Task: estimate the r²SCAN+U result for MgNiO2 (#123).
Answer: theoretical least direct gap 3.95 eV

Task: estimate the HSE06 result for Ga2Ge2O7 (#15).
Answer: theoretical least direct gap 4.71 eV and theoretical band gap with spin-orbit coupling 4.71 eV

Q: What does HSE06 give for spinel MgSc2Se4 (#227)?
A: The theoretical least direct gap is 2.03 eV and the theoretical band gap with spin-orbit coupling is 1.88 eV.
In the lab, it shows an optical gap of 2.3 eV (a weak edge, below a stronger one near 2.8 eV, at 295 K, from a Tauc plot of absorption, on a powder).

Task: estimate the HSE06 result for Ag2HgSiSe2S2 (#5).
Answer: theoretical least direct gap 1.43 eV

Task: estimate the HSE06 result for ZrNbO4F (P2221).
Answer: theoretical least direct gap 4.73 eV and theoretical band gap with spin-orbit coupling 4.69 eV

Q: What does r2SCAN give for CaRe2O8 (#164)?
A: The theoretical least direct gap is 4.72 eV.

Task: estimate the HSE06 result for NdTa3O9 (#11) (remark: 4f levels left out).
Answer: theoretical least direct gap 4.98 eV

Task: estimate the HSE06 result for Ag24NiSb7O32 (#5).
Answer: theoretical least direct gap 0.67 eV

Task: estimate the HSE06 result for BeCdSi2Sb4 (#82).
Answer: theoretical least direct gap 1.24 eV, theoretical band gap with spin-orbit coupling 0.80 eV, density 5.07 g/cm³ and energy above competing phases 83 meV/atom

Task: estimate the HSE06 result for Sr2CdTeO6 (#225).
Answer: theoretical least direct gap 3.37 eV
As measured, Sr2CdTeO6 (P21/c) has a band gap of 3.8 eV (powder, diffuse reflectance).

Task: estimate the HSE06 result for NaAsTeO6 (#163).
Answer: theoretical least direct gap 4.96 eV and theoretical band gap with spin-orbit coupling 4.77 eV

Task: estimate the HSE06+D3 result for Nd2NI3 (#12) (remark: 4f levels left out).
Answer: theoretical least direct gap 2.09 eV and theoretical band gap with spin-orbit coupling 1.81 eV

Q: What does HSE06 give for Ba(SeCN)2 (#15)?
A: The theoretical least direct gap is 4.65 eV, the theoretical band gap with spin-orbit coupling is 4.55 eV, the density is 3.41 g/cm³ and the energy above competing phases is 302 meV/atom.

Task: estimate the HSE06 result for olivine-type Mg2SiS4.
Answer: theoretical least direct gap 4.03 eV

Q: What does HSE06 give for Cu2GeTe2Se (#9)?
A: The theoretical least direct gap is 0.27 eV and the theoretical band gap with spin-orbit coupling is 0.06 eV.

Q: What does HSE06 give for TcAlSi (#107)?
A: The theoretical least direct gap is 1.90 eV and the theoretical band gap with spin-orbit coupling is 1.15 eV.